Task: estimate the DFT-PBEsol result for LaNiSc2 (P4mm).
Answer: product of resistivity and electron mean free path, averaged over directions 15.20 10⁻¹⁶ Ω m², ρλ perpendicular to the c-axis 12.82 10⁻¹⁶ Ω m², ρ × λ parallel to the c axis 24.14 10⁻¹⁶ Ω m², Poisson's ratio (Voigt–Reuss–Hill average) 0.351, speed of sound (longitudinal, polycrystalline) 4.023 km s⁻¹ and polycrystalline shear wave velocity 1.927 km s⁻¹

Task: estimate the hybrid DFT (HSE06) result for RuV5 (Cmmm) (ε_biax = -0.75% in the (100) plane).
Answer: theoretical bandgap 0.00 eV

Task: estimate the DFT (LDA) result for LaO6PtSb (P312) (ε_biax = +1.6% in the (0001) plane).
Answer: energy relative to the unstrained structure 5.266 meV atom⁻¹ and avg. in-plane stress (+ = tension) 4.017 GPa

Q: What does DFT (r2SCAN) give for Ag2SiS3 (Cc)?
A: The E_f is -0.48 eV per atom.

Q: What does DFT-PBEsol give for L12 Ni3Pt (remark: without LO-TO splitting)?
A: The highest-frequency Γ mode without LO–TO splitting is 264 cm⁻¹.

Q: What does DFT-PBEsol give for AsIn4NPSb (I-4)?
A: The compression modulus is 67 GPa.

Q: What does DFT (LDA) give for ordered Sn0.5Si0.5O2 (Cmmm)?
A: The polycrystalline shear modulus in the Voigt-Reuss-Hill approximation is 134.5 GPa, the Young's modulus (Voigt–Reuss–Hill average) is 343.9 GPa, the Poisson's ratio (Voigt–Reuss–Hill average) is 0.278, the speed of sound (longitudinal, polycrystalline) is 8.555 km s⁻¹ and the polycrystalline shear wave velocity is 4.741 km s⁻¹.

Q: What does DFT-PBEsol give for N3TaVZr (P3)?
A: The elastic stiffness c33 is 578.2 GPa, the elastic stiffness c44 is 142.9 GPa, the Poisson's ratio (Voigt–Reuss–Hill average) is 0.263, the speed of sound (longitudinal, polycrystalline) is 7.157 km s⁻¹, the polycrystalline shear wave velocity is 4.059 km s⁻¹ and the Debye temperature (elastic) is 605.4 K.

Q: What does hybrid DFT (HSE06) give for Ag2S3SeSnZn (Cm)?
A: The theoretical Eg (direct) is 1.165 eV and the hole effective mass mh* harmonically averaged over directions is 0.382 m0.

Task: estimate the evGW0@r2SCAN result for LiFeF6 (R-3) (+1.8% shear strain between [0001] and [11-20]).
Answer: theoretical bandgap 6.47 eV

Task: estimate the PET-OMAD-S (machine-learned potential) result for ordered CuIn0.5Al0.5S2 (I-42m) (uniaxial strain ∥ [001]: -4.5%) (remark: without LO-TO splitting).
Answer: highest-frequency Γ mode without LO–TO splitting 442 cm⁻¹

Task: estimate the DFT (r2SCAN) result for Ba2CaAl2As4 (C2/m).
Answer: a 16.03 Å, unit cell dimension b 4.146 Å, cell parameter along the c axis 7.812 Å, mass density 4.545 g/cc, nearest-neighbor distance averaged over all atoms 2.700 Å and β (conventional cell) 109.8 °

Task: estimate the DFT (r2SCAN) result for Hf2OSi (P63/mmc) (ε_biax = +1% in the (0001) plane).
Answer: wavenumber of the lowest-lying optical phonon at the Brillouin zone centre (negative if imaginary) 60.09 cm⁻¹

Q: What does DFT (r2SCAN) give for N3Ta2W (Cm)?
A: The DOS within ~0.2 eV of EF is 0.334 states/eV per atom, the isotropically averaged Drude plasma energy is 4.349 eV and the product of resistivity and electron mean free path, averaged over directions is 12.95 10⁻¹⁶ Ω m².

Task: estimate the DFT (r2SCAN) result for MgSn5 (P-62m) (uniaxial strain ∥ [0001]: +2.25%) (remark: without LO-TO splitting).
Answer: highest-frequency Γ mode without LO–TO splitting 143 cm⁻¹

Q: What does r2SCAN+SOC give for B19 TiPd (Pmma) (+2.25% shear strain between [001] and [100])?
A: The theoretical bandgap is 0.00 eV.

Q: What does DFT-PBEsol give for ordered Zr2.5Ti0.5ZnIn2 (I4/mmm)?
A: The E_f is -0.32 eV per atom.

Task: estimate the HISS+SOC result for Cd5S3SeTe2Zn (Cm) (ε_biax = -1% in the (010) plane).
Answer: theoretical bandgap 1.67 eV

Q: What does DFT (r2SCAN) give for AlB2BaGaO7 (R3)?
A: The me* is 0.55 m0.

Q: What does DFT (r2SCAN) give for Ga4O8Si (C2/m) (ε_biax = +3% in the (001) plane)?
A: The wavenumber of the lowest-lying optical phonon at the Brillouin zone centre (negative if imaginary) is 105.4 cm⁻¹, the average ε∞ is 3.545 and the polarization-averaged long-wavelength refractive index is 1.883.

Task: estimate the r2SCAN+D3(BJ) result for ordered W0.5Mo0.5S1.75Se0.25 (P3m1) (ε_biax = -0.75% in the (0001) plane).
Answer: a 3.159 Å, cell parameter along the c axis 25.00 Å, mass density 6.630 g/cc, nearest-neighbor distance averaged over all atoms 2.408 Å, shortest bond length from Mo to its first coordination sphere 2.390 Å and longest Mo–neighbour distance in the first coordination sphere 2.505 Å

Task: estimate the DFT-PBEsol result for ordered Na0.5Li0.5CaAs0.5P0.5 (Pm).
Answer: average volume per atom 24.5 Å³ per atom

Task: estimate the MACE-MPA-0+D3(BJ) (machine-learned potential) result for As2OSe2 (C2/m).
Answer: wavenumber of the lowest-lying optical phonon at the Brillouin zone centre (negative if imaginary) -179.3 cm⁻¹

Task: estimate the vdW-DF3-opt1 result for ZnCN2 (R-3m).
Answer: average volume per atom 10.5 Å³ per atom
Measurements on ZnCN2 (I-42d) find a volume of 13.16 Å³/atom (293 K, diffraction).

Task: estimate the SevenNet-l3i5 (machine-learned potential) result for C4Si2Ti5W (P3m1).
Answer: E_f -0.75 eV per atom

Task: estimate the r2SCAN+D4 result for AlGa2PAs2 (I-4m2) (remark: without LO-TO splitting).
Answer: highest-frequency Γ mode without LO–TO splitting 400 cm⁻¹

Task: estimate the MVS result for Mn2P2Sr (P-3m1) (lattice parameters set to CaMn2P2 values).
Answer: DOS within ~0.2 eV of EF 0.570 states/eV per atom, spin polarization around the Fermi energy -15.80 % and largest local spin magnetic moment μ_spin 2.559 μ_B

Task: estimate the PET-OMat-S (machine-learned potential) result for AlMoN2 (I41/amd).
Answer: wavenumber of the lowest-lying optical phonon at the Brillouin zone centre (negative if imaginary) 69.44 cm⁻¹

Task: estimate the hybrid DFT (HSE06) result for GaMgRu (I4mm).
Answer: compression modulus 90 GPa

Q: What does DFT-PBEsol give for ordered Mg0.5Zn0.5Se0.5Te0.5 (R3m) (ε_biax = -0.8% in the (0001) plane)?
A: The average volume per atom is 26.9 Å³ per atom.

Q: What does rev-vdW-DF2 give for ordered AlSiAs0.5P0.5 (Cm) (remark: doubtful: it includes the strain energy of another functional's geometry)?
A: The mixing energy relative to AlSiP and AlSiAs in the P3m1 structure is 1.666 meV atom⁻¹.

Task: estimate the hybrid DFT (HSE06) result for K6O2S (P-31m) (under 3 GPa).
Answer: a 6.781 Å, cell parameter along the c axis 6.074 Å, mass density 2.050 g/cc, nearest-neighbor distance averaged over all atoms 2.588 Å, shortest bond length from K to its first coordination sphere 2.532 Å and longest K–neighbour distance in the first coordination sphere 2.532 Å